Computed values

With SCAN, we obtain for MgLa2FeO6 (C2/m) a magnetic moment of 0.20 μB/atom. With DFT-r2SCAN, we obtain for CrCoH$_6$ (R$\bar{3}$) a magnetic moment of 0.38 μB/atom. With DFT-HSE06, we obtain for Mn$_2$LaSiN (Cmcm) a magnetic moment of 0.00 μB/atom. With BLYP, we obtain for Au$_5$Ir (C2/m) a magnetic moment of 0.07 μB/atom. Calculations on Fe$_3$ScSr$_2$O$_9$ (P$\bar{3}$m1) with TM yield a magnetic moment of 0.65 μB/atom. With DFT-PBEsol, we obtain for AlCoRhMn (F$\bar{4}$3m) a magnetic moment of 1.01 μB/atom. With DFT-HSE06, we obtain for IrCo$_7$Ti$_8$ (I4/mmm) (at 16 GPa) a magnetic moment of 0.44 μB/atom. With LDA+SOC, we obtain for NiNa$_3$O$_2$ (P4$_2$/mnm) a magnetic moment of 0.17 μB/atom. Calculations on MoTa$_3$O$_8$ (I4/mmm) with DFT-PBEsol yield a magnetic moment of 0.34 μB/atom. With rev-vdW-DF2, we obtain for MnTiTe$_4$ (C2/m) (at 6 GPa) a magnetic moment of 0.39 μB/atom. With rVV10, we obtain for MoMn$_2$SeTe$_5$ (Cm) (remark: doubtful) a magnetic moment of 0.23 μB/atom. With BLYP, we obtain for Mn$_7$Ir (Fm$\bar{3}$m) a magnetic moment of 0.21 μB/atom. Calculations on Al$_5$AgCo (R3m) with MVS yield a magnetic moment of 0.13 μB/atom. Calculations on Ga$_2$Cr$_2$Lu (I4/mmm) with MS1 yield a magnetic moment of 0.00 μB/atom. In experiments on NaCrTe2 (P-3m1), the saturation moment per atom is 0.65 μB (single crystal, in a saturating field, 2 K, SQUID magnetometry). With MGGAC, we obtain for NaCrTe2 (P-3m1) a magnetic moment of 0.75 μB/atom. Calculations on CrCaF$_6$ (R$\bar{3}$m) with mBEEF yield a magnetic moment of 0.25 μB/atom. Calculations on Sn$_2$Cr (P6$_2$22) ((0001) in-plane biaxial strain of +1.5%, no out-of-plane cell relaxation) with v2-sregTM yield a magnetic moment of 0.91 μB/atom. Calculations on PbNiLi$_2$O$_4$ (P2/m) with DFT-r2SCAN yield a magnetic moment of 0.25 μB/atom. With DFT-r2SCAN, we obtain for Fe$_2$BiF$_9$ (P321) (at the lattice parameters of BiCo$_2$F$_9$) a magnetic moment of 0.83 μB/atom. With DFT (LDA), we obtain for L12 GaFe$_3$ (Pm$\bar{3}$m) (parallel spin configuration) a magnetic moment of 1.62 μB/atom. Calculations on MnFe3S4 (P-42m) with rev-vdW-DF2+SOC yield a magnetic moment of 0.13 μB/atom. With DFT-HSE06, we obtain for GaTl$_3$Ni$_4$Mn$_4$Nb$_4$ (P$\bar{4}$3m) (remark: not the ground state) a magnetic moment of 0.92 μB/atom. With DFT-r2SCAN, we obtain for hexagonal InNi$_3$ (magnetic moments reversed on every other (0001) plane) a magnetic moment of 0.21 μB/atom. Calculations on CrAl3 (I4/mmm) with DFT-PBEsol yield a magnetic moment of 0.00 μB/atom. Calculations on TiMo$_2$Se$_6$ (P$\bar{3}$1m) (at the lattice parameters of Zr$_2$TiSe$_6$) with SCAN+rVV10 yield a magnetic moment of 0.44 μB/atom. With PBEsol+SOC, we obtain for AuNi (R$\bar{3}$m) (at the lattice parameters of PtAu) a magnetic moment of 0.26 μB/atom. With MS1, we obtain for CrAgRb$_2$I$_6$ (P$\bar{3}$m1) a magnetic moment of 0.30 μB/atom. Calculations on Al$_3$Cu$_3$Co$_2$ (Pmmm) with DFT-r2SCAN yield a magnetic moment of 0.24 μB/atom. With rVV10, we obtain for Ni$_5$Cd (Cmmm) a magnetic moment of 0.36 μB/atom. Calculations on Mn$_3$ScS$_4$ (R$\bar{3}$m) with optPBE-vdW yield a magnetic moment of 0.00 μB/atom. Experimentally, NbCo2Al (Fm-3m) has a saturation moment per atom of 0.3375 μB. Calculations on Heusler NbCo2Al (Fm-3m) (spins parallel) with DFT-PBEsol yield a magnetic moment of 0.50 μB/atom. Calculations on Ba2ScFeO6 (Fm-3m) with DFT-PBEsol yield a magnetic moment of 0.30 μB/atom.